Calculated properties

Q: What does r2SCAN+rVV10 give for MoGeO2 (P3m1)?
A: The theoretical E_gap is 0.00 eV.

Task: estimate the HSE12s result for MnFe8Pt3Pd4 (P4mm, no. 99).
Answer: theoretical E_gap 0.00 eV

Task: estimate the r2SCAN+rVV10 result for MnAt2 (C2/m, no. 12).
Answer: total magnetic moment per atom 0.00 μ_B/atom

Task: estimate the optB86b-vdW result for Ce2AsCl2I (P4mm, no. 99) (remark: doubtful: it includes the strain energy of another functional's geometry).
Answer: ΔHf -1.74 eV atom⁻¹

Q: What does SevenNet-l3i5 (machine-learned potential) give for Pt2Te (P63/mmc)?
A: The elastic constant C44 is 38.88 GPa, the Poisson's ratio (Hill) is 0.402, the polycrystalline longitudinal elastic wave velocity vl is 3.617 km/s, the polycrystalline transverse sound velocity is 1.464 km/s and the Debye temperature from elastic constants is 181.4 K.

Task: estimate the SevenNet-0 (machine-learned potential) result for Sr3Zn2Sn2 (Immm, no. 71) (-3% biaxial strain parallel to (001)).
Answer: atomic volume 30.5 Å3/atom

Q: What does PET-OMat-S (machine-learned potential) give for RbNa2MnO4 (I-4)?
A: The incompressibility is 39 GPa.

Q: What does AM05 give for IrCu2Al4 (Cmmm, no. 65) (6 GPa)?
A: The mean density of states in a window of roughly ±0.2 eV centred on EF is 0.240 states/eV per atom.

Q: What does DFT-r2SCAN give for C40 VSi2 (P6222, no. 180) (-0.5% biaxial strain parallel to (11-20))?
A: The (11-20) out-of-plane strain is 0.166 %.

When ZnV2O6 (C2/m) is measured, the band gap is 2.09 eV (powder, diffuse reflectance).
Q: What does B3LYP give for brannerite-type ZnV2O6 (C2/m)?
A: The theoretical E_gap is 3.84 eV.

Task: estimate the DFT-r2SCAN result for Ti4RuCu3 (Pmm2, no. 25).
Answer: lattice constant a 3.119 angstrom, unit-cell parameter b 6.243 angstrom, c lattice constant 5.901 angstrom, density 6.983 g/cm3 and mean distance to the closest neighbouring atom 2.562 angstrom

Task: estimate the DFT-r2SCAN result for CsLaSn2O6 (P4/mmm, no. 123) (ε = -1.5% along [001], all other strain components zero).
Answer: total energy per atom referenced to zero strain 3.613 meV atom⁻¹ and uniaxial normal stress (compression negative) -5.091 GPa